Compound; Symmetry; System; Theory; Remark; Result; expt.
La2EuCaMg2; I4/mmm; -; MACE-MPA-0 (machine-learned potential); -; "Voigt–Reuss–Hill shear modulus 15.77 GPa; Young's modulus (Voigt–Reuss–Hill average) 39.03 GPa; elastic tensor component C11 56.66 GPa; elastic tensor component C12 8.56 GPa; elastic tensor component C13 20.05 GPa; elastic tensor component C33 24.65 GPa"; -
GaAl4N5; I4/m; +1.5% uniaxial strain along [001]; DFT-r2SCAN; -; average transverse strain -0.422 %; -
MoRh; No. 187; cell parameters taken from RuRh; DFT-r2SCAN; -; "average nearest-neighbor distance 2.659 Å; mean Mo-site bond distance (CN = 12) 2.683 Å"; -
O5Ta2; No. 65; initial space group P2/m; DFT-HSE06; -; "computed minimum direct band gap 4.288 eV; energy difference ΔE with respect to the Cmmm phase 0.00 meV per atom"; O5Ta2 (Amm2): band gap = 4.0 eV (powder, diffuse reflectance)
CoCuIn3; No. 156; +1% (11-20) biaxial strain; SCAN; -; density of states within about 0.2 eV of the Fermi energy 0.349 states/eV per atom; -
B4PAsSb2; R3m; +1% uniaxial strain along [11-20]; DFT-HSE06; -; "computed minimum direct band gap 1.902 eV; strain energy Es 1.265 meV per atom; stress along the uniaxial loading direction (positive for tension) 2.632 GPa"; -
Rb3Na2I5; Immm; -; DFT-HSE06; -; volume 42.6 A^3/atom; -
FeRuScTi; No. 216; cell parameters taken from ScZrRuFe; DFT-r2SCAN; doubtful; "density of states within about 0.2 eV of the Fermi energy 1.048 states/eV per atom; average Fermi velocity 2.869 10⁵ m/s; degree of spin polarisation around EF -61.23 %; max. atomic spin moment ms 2.490 μ_B"; -
Ga6La; No. 123; -; PET-MAD-S 1.6 (machine-learned potential); -; lowest optical phonon frequency at Γ (imaginary shown as negative) -42.55 cm-1; -
Ba2LuPdO6; Fm-3m; -; DFT-r2SCAN; -; density of states within about 0.2 eV of the Fermi energy 0.956 states/eV per atom; -
ordered Mg0.5Zn0.5O; No. 186; under 9 GPa; PET-MAD-S 1.6 (machine-learned potential); -; "average κL at 300 K 37.11 W m⁻¹ K⁻¹; lattice thermal conductivity perpendicular to the c axis at 300 K 43.37 W m⁻¹ K⁻¹; lattice thermal conductivity κL along c at 300 K 24.57 W m⁻¹ K⁻¹; κl,avg (300 K, no isotope scattering) 40.92 W m⁻¹ K⁻¹"; -
CoRuTa; No. 194; -1.5% [0001] uniaxial strain; DFT-PBEsol; without LO-TO splitting; maximum zone-center phonon frequency (no LO-TO splitting) 285 cm-1; -